DFT results

[HSE06+D3] C₆H₆N₂O₄S in Cc, No. 9, at 1.5 GPa: volume = 9 Å³/atom [lab value: C6H6N2O4S (Cc) at ambient pressure: volume 10.65 Å³/atom (291 K, diffraction)]
[CHGNet 0.3.0 (machine-learned potential)] brookite TiO₂ in Pbca, No. 61, -0.75% biaxial strain in the (001) plane: volume = 11 Å³/atom [lab value: unstrained TiO2 (Pbca): volume 10.72 Å³/atom (diffraction)]
[r2SCAN] LuMgSn₂ intermetallic in P4/nmm, No. 129: volume = 24 Å³/atom
[PBEsol] MoLi₃O₃Cl₃ in R3, No. 146: volume = 14 Å³/atom
[PBEsol] Y₃Sb₂Te in P3̄m1, No. 164: volume = 29 Å³/atom
[r2SCAN+D3(BJ)] tetragonal CHN in I4mm: volume = 13 Å³/atom
[PET-OMat-S (machine-learned potential)] Fe₃PtNi₄ intermetallic in Pmmm, No. 47, +0.5% uniaxial strain along [100]: volume = 12 Å³/atom
[rVV10] C₁₂H₁₄Cl₄N₄O₂Pt in P1̄, No. 2, at 4.5 GPa: volume = 9 Å³/atom [lab value: C12H14Cl4N4O2Pt (P-1) at ambient pressure: volume 11.25 Å³/atom (173 K, diffraction)]
[r2SCAN] Li₂RbBrCl₂ in Immm, No. 71, +1.6% uniaxial strain along [010]: volume = 25 Å³/atom
[r2SCAN] Mg₂RuCu intermetallic in P4/mmm, No. 123: volume = 15 Å³/atom
[r2SCAN] CdSnP₂ (cadmium tin phosphide) in Amm2, No. 38: volume = 26 Å³/atom
[PET-OMat-S (machine-learned potential)] CaCu5-type Co₅Y, +0.5% uniaxial strain along [11-20]: volume = 14 Å³/atom [lab value: unstrained Co5Y (P6/mmm): volume 14.06 Å³/atom (diffraction)]
[SevenNet-0 (machine-learned potential)] AgBiS₂ (silver bismuth sulfide) in R3̄m, No. 166: volume = 23 Å³/atom [lab value: AgBiS2 (P-3m1): volume 22.79 Å³/atom (diffraction)]
[HSE06] K₃TeO₃F₃ in R3, No. 146, +1.5% biaxial strain in the (0001) plane: volume = 18 Å³/atom
[r2SCAN+D3(BJ)] H₈TiN₂F₆ in P3̄m1, No. 164, at 3 GPa: volume = 8 Å³/atom [lab value: H8TiN2F6 (P-3m1) at ambient pressure: volume 8.39 Å³/atom (diffraction)]
[r2SCAN] In₃PBi₂ in P4/mmm, No. 123: volume = 26 Å³/atom
[HSE06+D3] HfZrPdS₆ (hafnium zirconium palladium sulfide) in P1, No. 1, +2% biaxial strain in the (010) plane: volume = 21 Å³/atom
[r2SCAN] stannite-type ZnCu₂GeSe₄: volume = 22 Å³/atom [lab value: volume 21.73 Å³/atom (diffraction)]
[r2SCAN] YPt2Sn in P63/mmc: volume = 20 Å³/atom
[vdW-DF3-opt1] Cs₃RbPd₂H₄ (cesium rubidium palladium hydride) in Amm2, No. 38: volume = 25 Å³/atom
[r2SCAN] Co₃Si (cobalt silicide) in Cmcm, No. 63: volume = 10 Å³/atom
[BEEF-vdW] HgZn4S2Te3 in R3m, +0.5% biaxial strain in the (0001) plane: volume = 28 Å³/atom
[r2SCAN+D3(BJ)] In₃LaAs₂ (indium lanthanum arsenide) in P3̄m1, No. 164: volume = 24 Å³/atom
[r2SCAN-L] CsPbBr₃ (cesium lead bromide) in I4/mcm, No. 140: volume = 40 Å³/atom [lab value: CsPbBr3 (Pnma): volume 39.83 Å³/atom (diffraction)]